First-principles data

Ga3AlO6 in Cm, at 8 GPa by GFN1-xTB (tight binding) → volume 10.5 Å³ per atom
Y3ScO6 in No. 146 by DFT-PBE → volume 13.9 Å³ per atom
AgCuAl2 in No. 8, +1.6% uniaxial strain along [001] by DFT-PBE → longest Ag–neighbour distance in the first coordination sphere 2.979 Å, avg. transverse strain εT -0.659 %
NaInW2O8 in No. 3 by PBE+U → hole conductivity effective mass (directional harmonic mean) 2.677 mₑ
Ag in No. 225 by DFT-PBE → a-axis lattice constant 4.145 Å, density ρ 10.06 g/cm³, ⟨dNN⟩ 2.931 Å [measured: a = 4.09 Å (fcc, in calcined multiphase oxide composite powder, XRD Rietveld refinement), density 10.5 g/cm³ (cubic close-packed)]
Na2Ni2CS in P4mm by DFT-PBEsol → volume 17.1 Å³ per atom
Sr4Nb2O9 in No. 164 by DFT-PBE (remark: doubtful) → hole conductivity effective mass (directional harmonic mean) 1.923 mₑ
Hf3TiN4 in No. 65, +1% biaxial strain in the (100) plane by DFT (LDA) → average DOS within approximately ±0.2 eV of the Fermi level 0.359 states/eV per atom
In2S2Se in No. 9 by RPBE → calculated minimum direct energy gap 0.363 eV
delta-MoN in P63mc by DFT (LDA) (remark: doubtful: the average over energy may be far from the value at the Fermi level itself, and can even change the other way) → average DOS within approximately ±0.4 eV of the Fermi level 0.406 states/eV per atom
ZrO2 in No. 137, -1% uniaxial strain along [100] by DFT-PBEsol (remark: without LO-TO splitting) → highest Γ-point phonon frequency 645 1/cm [measured: unstrained ZrO2 (tetragonal, P42/nmc): highest zone-centre phonon 648 cm⁻¹ (powder, Raman spectroscopy)]
CuGeSSe in No. 31 by RPBE → calculated VBM–CBM gap 0.00 eV
CaPtCdSn in Amm2, +3% biaxial strain in the (010) plane by DFT-PBEsol → volume 22.6 Å³ per atom
Ba2EuGe2 in No. 96 by PBE+U → volume 33.2 Å³ per atom
ScPbAsI2 in No. 187 by DFT-HSE06 → calculated VBM–CBM gap 1.31 eV
2H-AlP, at 1 GPa by DFT-PBEsol → volume 20.2 Å³ per atom
CdZnSnO4 in No. 74 by WC → formation energy from the elements -1.44 eV per atom
Sc2TaNbO8 in No. 3, +2.4% uniaxial strain along [100] by DFT-PBEsol → a-axis lattice constant 4.923 Å, unit cell dimension b 5.609 Å, c-axis length 5.048 Å, density ρ 5.859 g/cm³, ⟨dNN⟩ 1.951 Å, minimum first-shell distance around Ta 1.904 Å
ReRh in P4/mmm by DFT-PBE → calculated VBM–CBM gap 0.00 eV
CdI2-type MgI2 in P-3m1, -2% biaxial strain in the (0001) plane by DFT-HSE06 → calculated VBM–CBM gap 4.41 eV
RuSbS in P21/c, +1.5% uniaxial strain along [010] by HSE06@PBE → calculated VBM–CBM gap 1.60 eV
SiGe in P63/mmc by revPBE (remark: doubtful) → average DOS within approximately ±0.2 eV of the Fermi level 0.330 states/eV per atom
Al2BN3 in No. 156, at 6 GPa by mBJ → hole conductivity effective mass (directional harmonic mean) 0.907 mₑ
Rb3CuMnO4 in No. 63 by DFT-r2SCAN → net spin moment 0.56 Bohr magnetons per atom